* LiSi (space group Fd-3m): r2SCAN energy of formation 0.14 eV/atom; vs experiment: LiSi (I41/a): formation enthalpy -36.61 kJ/mol, or -0.1897 eV/atom (powder, 298 K)
* As4S4 (space group P21/c): HSE06+D3 energy of formation -0.11 eV/atom; vs experiment: formation enthalpy -31.3 kJ/mol for AsS (realgar (α), 298 K)
* Sc2SnSe4 (space group Pnma, orthorhombic): r2SCAN+rVV10 energy of formation -1.52 eV/atom
* Ta2CuC (space group P63/mmc): r2SCAN energy of formation -0.29 eV/atom